Simulation summary

Task: estimate the r2SCAN result for PdTe5 [P2/m].
Answer: formation energy -0.1 eV/atom

Measurements on CuCrO2 (R-3m) find a thermal conductivity of 5.5 W/(m K) (polycrystal, 300 K).
Task: estimate the r2SCAN+U result for 2H-CuCrO2 (remark: without scattering by spins).
Answer: lattice thermal conductivity along a at 300 K by the Boltzmann equation in r2SCAN+U 64.87 W/(m K), lattice thermal conductivity along b at 300 K by the Boltzmann equation in r2SCAN+U 64.87 W/(m K), lattice thermal conductivity along c at 300 K by the Boltzmann equation in r2SCAN+U 79.21 W/(m K), lattice thermal conductivity in its best direction at 300 K by the Boltzmann equation in r2SCAN+U 79.21 W/(m K) and mean lattice thermal conductivity with one isotope of each element at 300 K by the Boltzmann equation in r2SCAN+U 71.80 W/(m K)

Task: estimate the HSE06 result for Y4Zr3O12 [P-1].
Answer: calculated band gap 5.8 eV

Q: What does r2SCAN+U give for LiCrMo2O8(0 0 1) surface [P-1]?
A: The surface energy is 0.5 J/m2.

Task: estimate the HSE06 result for Hg2SnSiAs4 [I-4] (temperature: 300).
Answer: share of the heat-carrying phonons' scattering that is by four-phonon collisions at 300 K by the Boltzmann equation in HSE06 24.1 % and free path beyond which half of the heat is carried at 300 K by the Boltzmann equation in HSE06 55.3 nm

Task: estimate the Boltzmann equation in r2SCAN result for CdZn2Te3 [Cc].
Answer: share of the lattice thermal conductivity that is tunnelling between modes at 300 K by the Boltzmann equation in r2SCAN 2.00 %, ratio of the best direction's lattice thermal conductivity to the worst's at 300 K by the Boltzmann equation in r2SCAN 1.13, lattice thermal conductivity in its worst direction at 300 K by the Boltzmann equation in r2SCAN 5.60 W/(m K), mean width of the phonons, as a share of their frequency, at 300 K by the Boltzmann equation in r2SCAN 1.19 %, mean lattice thermal conductivity at 300 K by the Boltzmann equation in r2SCAN 5.98 W/(m K) and mean lattice thermal conductivity in r2SCAN at 300 K in grains of 50 nm 2 W/(m K)

Task: estimate the r2SCAN result for Pt2Ge [I4/mmm].
Answer: formation energy -0.4 eV/atom

Task: estimate the r2SCAN+rVV10 result for NaSnS2 [R-3m].
Answer: net magnetic moment 0.0 μB/atom

Task: estimate the HSE06 result for WSiO5 [C2/c].
Answer: net magnetic moment 0.0 μB/atom

Task: estimate the r2SCAN result for Pt7Sb [Fm-3m].
Answer: width of the hyperbolic range of photon energy 0.00 eV, chroma C* 6, lightness L* 83, redness a* -4, yellowness b* 4 and least plasma energy over polarisations 3.75 eV

Q: What does r2SCAN give for NaZnAl [Pnma]?
A: The formation energy is 0.0 eV/atom.

Q: What does r2SCAN give for BiSbO4 [P-1]?
A: The lattice thermal conductivity in its best direction at 300 K by the Boltzmann equation in r2SCAN is 2.98 W/(m K).

Experimentally, In0.5Ga1.5O3 (alloy, monoclinic beta-Ga2O3 type (dominant), C2/m) has a band gap of 4.55 eV (film).
Q: What does r2SCAN give for InGa3O6 [Cm]?
A: The calculated least direct gap is 2.51 eV.

Q: What does the bands' velocities (r2SCAN, with PBEsol's spin-orbit correction) give for MgNi2Sb [Fm-3m]?
A: The plasma energy in r2SCAN, with any correction for spin-orbit coupling is 5.69 eV.

Q: What does r2SCAN give for LiPdH [P4/mmm]?
A: The net magnetic moment is 0.0 μB/atom.

Task: estimate the r2SCAN result for Hf3ZrO8(1 -1 1) surface [P1].
Answer: surface energy 1.4 J/m2

Q: What does r2SCAN+rVV10 give for ZnCN2(1 1 0) surface [I-42d]?
A: The ionization energy is 6.3 eV.

Q: What does r2SCAN give for cubic Sr2Si [Fm-3m]?
A: The shear modulus is 20 GPa and the Young's modulus is 49 GPa.

Q: What does r2SCAN give for NaZn2InTe4 [I-42m]?
A: The density is 4.90 g/cm³, the energy above competing phases is 46 meV/atom and the cohesive energy is 2.55 eV/atom.

Q: What does r2SCAN+rVV10 with independent particles and HSE06's gap, at long wavelengths give for GaAlN2 [P3m1]?
A: The long-wave birefringence by independent particles is 0.035 and the long-wave refractive index by independent particles is 2.10.

Task: estimate the r2SCAN result for YVFe11(0 1 3) surface [Imm2].
Answer: surface energy 2.3 J/m2

Task: estimate the r2SCAN+rVV10, for the best-conducting or the mean polarisation result for La2InBi4 [P-4m2] (remark: above a zero of ε1 at 1.33 eV that is too damped to count).
Answer: energy of the lowest plasmon for the best-conducting or the mean polarisation 12.51 eV

Q: What does AMSET without the carriers' screening of phonons (r2SCAN's bands fitted to HSE06's, with spin-orbit coupling) give for HfH2S [P-3m1] (temperature: 600, bands: hse06, carriers: electrons, doping: 19)?
A: The Seebeck coefficient with 10¹⁹ electrons per cm³ at 600 K by AMSET is -513 μV/K, the peak power factor with electrons at 600 K by AMSET is 12.6 μW/(cm K²), the peak power factor with electrons at 600 K by AMSET along the best axis is 17.6 μW/(cm K²), the ratio of the best axis's peak power factor with electrons at 600 K by AMSET to the worst axis's at that doping is 6.1 and the peak figure of merit with electrons at 600 K for an assumed lattice is 0.60.

In the lab, KTeF5 (Pbcm) shows a density of 3.55 g/cm³ (pycnometry in perfluorotetralin).
Q: What does r2SCAN+rVV10 give for KTeF5 [Pbcm]?
A: The density is 3.78 g/cm³, the energy above competing phases is -36 meV/atom and the cohesive energy is 3.73 eV/atom.